Simulation summary

TlScTe2 (space group R-3m) by r2SCAN + spin-orbit coupling => r²SCAN energy gap with spin-orbit interaction 0.00 eV
Cs2AgYBr6 (space group Fm-3m) by r2SCAN + spin-orbit coupling => r²SCAN energy gap with spin-orbit interaction 3.85 eV
Ba2ThF8 (space group I4/mmm) by r2SCAN + spin-orbit coupling => r²SCAN energy gap with spin-orbit interaction 7.53 eV
Ba$_{2}$HCl$_{2}$F (space group P4/nmm) by r2SCAN + spin-orbit coupling => r²SCAN energy gap with spin-orbit interaction 4.12 eV
Ba$_{2}$P$_{7}$I (space group P2$_{1}$/m) by r2SCAN + spin-orbit coupling => r²SCAN energy gap with spin-orbit interaction 1.87 eV
Ba$_{3}$GeN (space group C2/m) by r2SCAN + spin-orbit coupling => r²SCAN energy gap with spin-orbit interaction 0.31 eV
Cu$_{3}$In$_{3}$Ta$_{2}$S$_{8}$ (space group C2) by r2SCAN + spin-orbit coupling => r²SCAN energy gap with spin-orbit interaction 2.00 eV
LiAl(NH$_{2}$)$_{4}$ (space group P2$_{1}$/c) by r2SCAN + spin-orbit coupling => r²SCAN energy gap with spin-orbit interaction 4.01 eV
BaCaZrSnO$_{6}$ (space group F$\bar{4}$3m) by r2SCAN + spin-orbit coupling => r²SCAN energy gap with spin-orbit interaction 4.82 eV
CdHfSiO$_{5}$ (space group C2/c) by r2SCAN + spin-orbit coupling => r²SCAN energy gap with spin-orbit interaction 3.56 eV
Sb$_{3}$SBr$_{7}$ (space group Cm) by r2SCAN + spin-orbit coupling => r²SCAN energy gap with spin-orbit interaction 1.98 eV
AgInW$_{2}$O$_{8}$ (space group P2/c) by r2SCAN + spin-orbit coupling => r²SCAN energy gap with spin-orbit interaction 2.33 eV [experiment: AgInW2O8 (P2/c): band gap 3.12 eV (nanostructure, UV-vis diffuse reflectance)]
K2In2B2P4O16(OH)2 (space group P-1) by r2SCAN + spin-orbit coupling => r²SCAN energy gap with spin-orbit interaction 5.12 eV
AgAuH2F8 (space group C2/m) by r2SCAN + spin-orbit coupling => r²SCAN energy gap with spin-orbit interaction 0.89 eV
RhSbAs (space group P2$_{1}$/c) by r2SCAN + spin-orbit coupling => r²SCAN energy gap with spin-orbit interaction 0.37 eV [experiment: band gap 0.4 eV (ceramic, 300 to 500 K, approximate thermal gap, sintered sample, resistivity vs temperature)]
Na3AgZr2Se6 (space group C2/m) by r2SCAN + spin-orbit coupling => r²SCAN energy gap with spin-orbit interaction 1.24 eV
Ba2Ti6O11N2 (space group C2/m) by r2SCAN + spin-orbit coupling => r²SCAN energy gap with spin-orbit interaction 1.94 eV
Ca3P2 (space group P-3m1) by r2SCAN + spin-orbit coupling => r²SCAN energy gap with spin-orbit interaction 1.58 eV
SrThP2 (space group R-3m) by r2SCAN + spin-orbit coupling => r²SCAN energy gap with spin-orbit interaction 0.68 eV
Ca$_{3}$SiAs$_{4}$ (space group Pnma) by r2SCAN + spin-orbit coupling => r²SCAN energy gap with spin-orbit interaction 1.43 eV
CsPdPS4 (space group I4/mcm) by r2SCAN + spin-orbit coupling => r²SCAN energy gap with spin-orbit interaction 1.71 eV
Ba$_{4}$B$_{2}$ON$_{4}$ (space group Cmce) by r2SCAN + spin-orbit coupling => r²SCAN energy gap with spin-orbit interaction 3.24 eV
K2CaMgH6 (space group Fm-3m) by r2SCAN + spin-orbit coupling => r²SCAN energy gap with spin-orbit interaction 3.74 eV
PO2 (space group P21/m) by r2SCAN + spin-orbit coupling => r²SCAN energy gap with spin-orbit interaction 5.16 eV